Calculated properties

r2SCAN predicts that PdRh<sub>2</sub>Te<sub>6</sub> (space group C2/m) has an average volume per atom of 24.8 A^3/atom.
HSE06 predicts that BaV<sub>4</sub>O<sub>9</sub> (space group P2/c) has an average volume per atom of 12.1 A^3/atom. When it is measured, the volume is 11.75 Å³/atom (293 K, diffraction).
r2SCAN+rVV10 gives BiScS<sub>3</sub> (space group Pnma) an average volume per atom of 23.2 A^3/atom.
r2SCAN+rVV10 gives MgSnP2 (space group I-42d) an average volume per atom of 24.8 A^3/atom.
r2SCAN gives In<sub>36</sub>TcTe<sub>18</sub>Se<sub>17</sub> (space group P3m1) an average volume per atom of 33.1 A^3/atom.
rev-vdW-DF2 gives Ge<sub>2</sub>Te<sub>3</sub> (space group P-31m) an average volume per atom of 29.5 A^3/atom.
r2SCAN+rVV10 gives Nd<sub>8</sub>P<sub>4</sub>S<sub>3</sub> (space group C2/m) an average volume per atom of 26.1 A^3/atom.
r2SCAN predicts that La<sub>2</sub>Pt<sub>7</sub>Al<sub>12</sub> (space group P-6) has an average volume per atom of 17.2 A^3/atom.
r2SCAN+rVV10 gives Bi2TiO5 (space group Cmc21) an average volume per atom of 15.0 A^3/atom.
r2SCAN gives AlGeSe (space group R-3m) an average volume per atom of 25.0 A^3/atom.
r2SCAN+rVV10 gives Bi<sub>24</sub>PtAs<sub>7</sub>S<sub>48</sub> (space group P1) an average volume per atom of 25.6 A^3/atom.
r2SCAN gives Fe<sub>7</sub>Ni<sub>3</sub> (space group C2/m) an average volume per atom of 11.5 A^3/atom.
r2SCAN predicts that Pd4Si (space group Cmmm) has an average volume per atom of 15.2 A^3/atom.
HSE06 predicts that CuCdAlS3 (space group C2221) has an average volume per atom of 20.8 A^3/atom.
r2SCAN gives double perovskite Y2NiRuO6 an average volume per atom of 11.2 A^3/atom.
r2SCAN predicts that Sr<sub>2</sub>Fe<sub>2</sub>O<sub>5</sub> (space group Fmmm) has an average volume per atom of 13.6 A^3/atom. Experiment gives Sr2Fe2O5 (Ima2) a volume of 13.57 Å³/atom (diffraction).
r2SCAN+rVV10 gives PdSe2 (space group Pa-3) an average volume per atom of 19.9 A^3/atom. In the lab, PdSe2 (Pbca) shows a volume of 21.20 Å³/atom (diffraction).
r2SCAN+rVV10 gives KCaBr<sub>3</sub> (space group Pnma) an average volume per atom of 32.4 A^3/atom.
r2SCAN gives Au<sub>4</sub>In<sub>3</sub>Sb (space group Pmm2) an average volume per atom of 21.6 A^3/atom.
HSE06 predicts that spinel ZnGa<sub>2</sub>O<sub>4</sub> (spin polarization neglected) has an average volume per atom of 10.3 A^3/atom.
r2SCAN+rVV10 predicts that AgPt<sub>2</sub>Se<sub>4</sub> (space group Fd-3m) has an average volume per atom of 21.9 A^3/atom.
HSEsol predicts that PbSnTe2 (space group P4/mmm) has an average volume per atom of 32.3 A^3/atom.
r2SCAN gives Pd<sub>6</sub>Au<sub>5</sub>As (space group P4mm) an average volume per atom of 16.0 A^3/atom.
r2SCAN+rVV10 predicts that Li<sub>2</sub>Tl<sub>2</sub>GeTe<sub>4</sub> (space group Ibam) has an average volume per atom of 30.7 A^3/atom.
r2SCAN predicts that K<sub>2</sub>Cd<sub>3</sub>GeP<sub>4</sub> (space group P-3m1) has an average volume per atom of 24.9 A^3/atom.
r2SCAN predicts that Heusler Co<sub>2</sub>MnGa has an average volume per atom of 11.4 A^3/atom.
r2SCAN gives C40 TaSi<sub>2</sub> (space group P6<sub>2</sub>22) an average volume per atom of 14.4 A^3/atom. Measurements on it find a volume of 14.47 Å³/atom (diffraction).
r2SCAN predicts that Tb4Pb2C (space group I4/mmm) has an average volume per atom of 26.8 A^3/atom.
r2SCAN+rVV10 gives Bi<sub>3</sub>InO<sub>6</sub> (space group Cmc2<sub>1</sub>) an average volume per atom of 15.7 A^3/atom.
r2SCAN predicts that Ca<sub>2</sub>AlO<sub>3</sub>Cl (space group P4/nmm) has an average volume per atom of 13.8 A^3/atom.
r2SCANh predicts that Zn<sub>2</sub>Ti<sub>3</sub>O<sub>8</sub> (space group P6<sub>3</sub>mc) has an average volume per atom of 10.8 A^3/atom.
optB86b-vdW gives AsTeSe<sub>2</sub> (space group P1) an average volume per atom of 29.6 A^3/atom.